DFT results

According to r²SCAN, hexagonal TaGe [P6<sub>3</sub>/mmc, no. 194] has a DOS near E<sub>F</sub> (about ±0.2 eV) of 0.777 states/eV per atom and an average electron speed at the Fermi level of 4.418 10⁵ m/s.

According to PBEsol, monoclinic GeSi<sub>2</sub>O<sub>6</sub> [C2, no. 5] ([001] axis strained uniaxially by +2.4%) (remark: doubtful) has a directionally averaged hole effective mass (harmonic mean) of 3.884 m_e.

At the PBE level, Sc2GaAlO6 [R3] shows a directionally averaged hole effective mass (harmonic mean) of 1.657 m_e.

According to optB88-vdW, rhombohedral AlLiTe<sub>2</sub> [R-3m, no. 166] has an elastic modulus C<sub>33</sub> of 57.83 GPa, an elastic modulus C<sub>44</sub> of 19.67 GPa, a ν<sub>H</sub> of 0.214, a speed of sound (longitudinal, polycrystalline) of 3.869 km s⁻¹, a shear sound speed (polycrystalline) of 2.334 km s⁻¹ and a Debye temperature from elastic constants of 262.3 K.

According to LDA, SnGe3Se4 [Pm] (+2% uniaxial strain along [100]) has a strain energy of 0.764 meV per atom and a uniaxial tensile stress (negative in compression) of 0.515 GPa.

According to HSE06, a sheet of PbTe has a calculated bandgap energy of 1.6 eV.

At the PET-OMat-S (machine-learned potential) level, tetragonal Ni<sub>3</sub>Pt<sub>2</sub>Fe<sub>4</sub>Mn [P4mm, no. 99] shows an incompressibility of 183 GPa.

At the MEAM (force field) level, orthorhombic Ni<sub>2</sub>FeMn [Imm2, no. 44] ((100)-plane biaxial strain: -1%) shows an average volume per atom of 12 Å^3/atom.

Experimentally, InFeO3 (P63/mmc) has a volume of 11.67 Å³/atom (296 K, diffraction). According to PBEsol, LiNbO3-type InFeO3 [R3c] (remark: not the ground state; doubtful) has an average volume per atom of 11 Å^3/atom.

At the r²SCAN level, a freestanding sheet of WO<sub>2</sub> shows an electron affinity χ of 5.1 eV.

At the r2SCAN+rVV10 level, rhombohedral ordered In<sub>0.25</sub>Ga<sub>0.75</sub>P [R3m, no. 160] ((11-20)-plane biaxial strain: +0.8%) shows a calculated bandgap energy of 1.4 eV.

According to PBEsol, orthorhombic ordered Ta<sub>0.5</sub>Nb<sub>0.5</sub>P [Imm2, no. 44] ([010] axis strained uniaxially by -1%) has an average volume per atom of 15 Å^3/atom.

At the rSCAN level, rhombohedral Ti<sub>2</sub>Si<sub>3</sub>C<sub>5</sub> [R3m, no. 160] ((0001)-plane biaxial strain: -1.2%) (remark: doubtful) shows a m<sub>e</sub>* of 0.75 m_e.

Experiment gives unstrained CdS (wurtzite, P63mc) a zone-centre TO phonon of 29.9 meV (300 K, E1). According to PBE, CdS [F-43m] (on the lattice of CdSe) (remark: without LO-TO splitting) has a maximum zone-center phonon frequency (no LO-TO splitting) of 165 cm⁻¹.

According to PET-OMAD-S (machine-learned potential), orthorhombic Sc<sub>2</sub>YInN<sub>4</sub> [Pmm2, no. 25] has a formation energy per atom of -1.4 eV/atom.

At the LDA level, defect chalcopyrite Ga<sub>2</sub>ZnSe<sub>4</sub> ((001)-plane biaxial strain: +1%) shows an average volume per atom of 23 Å^3/atom.